Hf3O8Zr (space group No. 25), -0.8% (100) biaxial strain by DFT (PBEsol) → volume 10.8 Å³ per atom
L12 TiNi3 (space group Pm-3m) by DFT-LDA → volume 10.9 Å³ per atom [experiment: TiNi3 (P63/mmc): volume 11.67 Å³/atom (diffraction)]
CdMnS2 (space group No. 160) by DFT (PBE) (remark: not the ground state) → net magnetic moment 1.25 μB per atom
MnCoGe (space group P63/mmc), -1% biaxial strain in the (0001) plane by DFT (PBEsol) → strain normal to the (0001) plane 0.511 %
Ga3PSb2 (space group No. 119) by r2SCAN meta-GGA → volume 25.8 Å³ per atom
Pb2Sn2Se3S (space group I4/mmm), at 0.5 GPa by DFT-LDA → volume 25.7 Å³ per atom
CSi3 (space group No. 115), sheared by +4.5% between the [100] and [001] axes by MEAM (force field) → energy relative to the unstrained cell 8.274 meV/atom, shear stress 3.860 GPa
TiVSi4 (space group F222) by revPBE → density of states within about 0.2 eV of the Fermi level 0.337 states/eV per atom
GeS4Si (space group No. 82) by HSE06@PBE → calculated smallest direct gap 3.728 eV
cubic perovskite BaO3Ti by DFT (PBEsol) → lattice constant a 3.973 Å, density 6.176 g/cm³, mean distance to the nearest neighbour 2.151 Å, shortest distance from O to its first shell of neighbours 1.986 Å, longest distance from O to its first shell of neighbours 1.986 Å [experiment: a = 4.01 Å (cubic, above 120 C), density 6 g/cm³ (cubic perovskite)]
NiPtTe2 (space group No. 160), -1.6% (0001) biaxial strain by DFT (PBEsol) → lattice constant a 3.807 Å, lattice constant c 19.57 Å, density 10.32 g/cm³, mean distance to the nearest neighbour 2.514 Å, shortest distance from Pt to its first shell of neighbours 2.563 Å, longest distance from Pt to its first shell of neighbours 2.590 Å
CdPbPt (space group No. 129) by SevenNet-l3i5 (machine-learned potential) → volume 24.8 Å³ per atom
CrO9TeW (space group No. 156) by DFT (PBEsol) (remark: doubtful: it includes the strain energy of another functional's geometry) → formation energy -1.22 eV per atom
I2Mn, free-standing 2D crystal by r2SCAN meta-GGA → electron affinity 3.82 eV
GeSnPCl (space group R3m) by PET-OMat-S (machine-learned potential) (remark: doubtful: it relaxed to a cell whose proportions differ from the given one's by over 8%; without LO-TO splitting) → highest zone-center phonon frequency 254 cm⁻¹
CNNbTa (space group No. 187), +2% biaxial (0001) strain at constant perpendicular cell length by DFT (PBE) → density of states within about 0.2 eV of the Fermi level 0.514 states/eV per atom
C2InY6Zn (space group No. 123) by MACE-MPA-0 (machine-learned potential) (remark: without LO-TO splitting) → highest zone-center phonon frequency 442 cm⁻¹
rock-salt NbC (space group Fm-3m) by r2SCAN meta-GGA → density of states within about 0.2 eV of the Fermi level 0.362 states/eV per atom, mean Fermi velocity 8.264 10⁵ m/s
Ge2IrPd (space group No. 26) by rSCAN → density of states within about 0.2 eV of the Fermi level 0.169 states/eV per atom
CGeSiSn (space group No. 160) by DFT-LDA → formation energy 0.22 eV per atom
CdIn2Se2Te2 (space group No. 42) by MACE-MPA-0 (machine-learned potential) → energy relative to the C2 order 2.961 meV/atom
CoMo (space group No. 221) by DFT (PBE) → density 9.517 g/cm³, mean distance to the nearest neighbour 2.599 Å, lattice constant a 3.001 Å, mean distance from the Mo site to its 8 nearest neighbours 2.599 Å
KLaSn2O6 (space group P4/mmm) by MACE-MPA-0+D3(BJ) (machine-learned potential) → lowest optical phonon at the zone centre (negative if imaginary) 62.55 cm⁻¹
AsIMg2 (space group No. 160) by GW (G0W0 from PBEsol) → calculated smallest direct gap 1.614 eV